First-principles data

ScNiPdIn in F-43m was studied in r2SCAN, where its volumetric mass density equals 8.262 g cm⁻³, its average nearest-neighbor distance ⟨dNN⟩ equals 2.768 Å, its lattice parameter a equals 6.392 Å and its avg. NN distance at the Ni site (12 neighbors) equals 2.911 Å.
Within PBEsol, Co₆ZnGaSn₄ intermetallic in P6/mmm, no. 191 is found to have a volumetric mass density of 8.475 g cm⁻³, an average nearest-neighbor distance ⟨dNN⟩ of 2.551 Å, a lattice parameter a of 5.089 Å, a unit cell dimension c of 8.417 Å and an avg. NN distance at the Sn site (6 neighbors) of 2.566 Å.
In₃BNSb₃ in R3m, no. 160 was studied in r2SCAN, where its volumetric mass density equals 6.046 g cm⁻³, its average nearest-neighbor distance ⟨dNN⟩ equals 2.389 Å, its lattice parameter a equals 4.061 Å, its unit cell dimension c equals 42.37 Å and its avg. NN distance at the N site (4 neighbors) equals 2.330 Å.
Within r2SCAN, the gold gallium sulfide AuGaS₂ in R-3m, no. 166 is found to have a volumetric mass density of 6.820 g cm⁻³, an average nearest-neighbor distance ⟨dNN⟩ of 2.329 Å, a lattice parameter a of 3.603 Å, a unit cell dimension c of 21.49 Å and an avg. NN distance at the Ga site (6 neighbors) of 2.449 Å.
Within r2SCAN, the copper phosphide CuP₂ in P2₁/c, no. 14 is found to have a volumetric mass density of 4.348 g cm⁻³, an average nearest-neighbor distance ⟨dNN⟩ of 2.214 Å, a lattice parameter a of 5.768 Å, a unit-cell edge length b of 4.793 Å, a unit cell dimension c of 7.507 Å and a lattice parameter β (conventional cell) of 112.5 deg. Measurements on it find a density of 4.2 g/cm³ (CuP2 type, 298 K) and a = 5.8, b = 4.806, c = 7.526 Å (X-ray diffraction, on the paper's own axes).
Within PBEsol, ordered MnCo₂In₂.₅Ga₀.₅ in I4/mmm, no. 139 is found to have a volumetric mass density of 9.321 g cm⁻³, an average nearest-neighbor distance ⟨dNN⟩ of 2.642 Å, a lattice parameter a of 4.185 Å, a unit cell dimension c of 20.12 Å, a mean Ga–neighbor distance (8 nearest neighbors) of 2.559 Å and a mean In–neighbor distance (8 nearest neighbors) of 2.710 Å.
Li3PTe4 in P-43m was studied in r2SCAN, where its volumetric mass density equals 2.961 g cm⁻³, its average nearest-neighbor distance ⟨dNN⟩ equals 2.596 Å, its lattice parameter a equals 6.806 Å and its mean first-shell distance at the Te site equals 2.460 Å.
K₂CsSbO₄ in I-4, no. 82 was studied in r2SCAN, where its volumetric mass density equals 3.666 g cm⁻³, its average nearest-neighbor distance ⟨dNN⟩ equals 2.238 Å, its lattice parameter a equals 7.073 Å, its unit cell dimension c equals 7.187 Å and its avg. NN distance at the Cs site (4 neighbors) equals 2.942 Å.
Within r2SCAN+rVV10, BSe in P6₃mc, no. 186 is found to have a volumetric mass density of 5.075 g cm⁻³, an average nearest-neighbor distance ⟨dNN⟩ of 2.064 Å, a lattice parameter a of 3.719 Å, a unit cell dimension c of 4.905 Å and a closest interatomic contact involving boron of 2.064 Å.
Li3LaAs2 in P-3m1 was studied in HSE06, where its volumetric mass density equals 4.503 g cm⁻³, its average nearest-neighbor distance ⟨dNN⟩ equals 2.696 Å, its lattice parameter a equals 4.330 Å, its unit cell dimension c equals 7.030 Å and its avg. NN distance at the As site (10 neighbors) equals 2.879 Å. Experiment gives it a = 4.357 Å (single crystal, single-crystal X-ray diffraction).
ZrVAl2 in P4/mmm was studied in r2SCAN, where its volumetric mass density equals 4.908 g cm⁻³, its average nearest-neighbor distance ⟨dNN⟩ equals 2.766 Å, its lattice parameter a equals 2.849 Å, its unit cell dimension c equals 8.176 Å and its avg. NN distance at the Zr site (12 neighbors) equals 2.955 Å.
Within r2SCAN, Pt₂AuAl intermetallic in P4/mmm, no. 123 is found to have a volumetric mass density of 16.69 g cm⁻³, an average nearest-neighbor distance ⟨dNN⟩ of 2.766 Å, a lattice parameter a of 3.997 Å, a unit cell dimension c of 3.824 Å and an avg. NN distance at the Au site (12 neighbors) of 2.786 Å.
TiIrPtFe in Pmmm was studied in r2SCAN (remark: doubtful), where its volumetric mass density equals 14.40 g cm⁻³, its average nearest-neighbor distance ⟨dNN⟩ equals 2.671 Å, its lattice parameter a equals 3.683 Å, its unit-cell edge length b equals 3.870 Å, its unit cell dimension c equals 3.973 Å and its avg. NN distance at the Fe site (12 neighbors) equals 2.718 Å.
Sc2Tl2SSe3 in P3m1 was studied in r2SCAN, where its volumetric mass density equals 6.285 g cm⁻³, its average nearest-neighbor distance ⟨dNN⟩ equals 2.829 Å, its lattice parameter a equals 3.906 Å, its unit cell dimension c equals 15.35 Å and its avg. NN distance at the Sc site (6 neighbors) equals 2.698 Å.
HfZrLiZn intermetallic in P4mm, no. 99 was studied in r2SCAN, where its volumetric mass density equals 7.823 g cm⁻³, its average nearest-neighbor distance ⟨dNN⟩ equals 2.855 Å, its lattice parameter a equals 3.301 Å, its unit cell dimension c equals 6.663 Å and its avg. NN distance at the Li site (14 neighbors) equals 3.056 Å.
Within r2SCAN, the silver indium bismuth chloride Ag₂InBiCl₆ in R3, no. 146 is found to have a volumetric mass density of 4.420 g cm⁻³, an average nearest-neighbor distance ⟨dNN⟩ of 2.730 Å, a lattice parameter a of 7.150 Å, a unit cell dimension c of 19.15 Å and an avg. NN distance at the Ag site (6 neighbors) of 2.781 Å.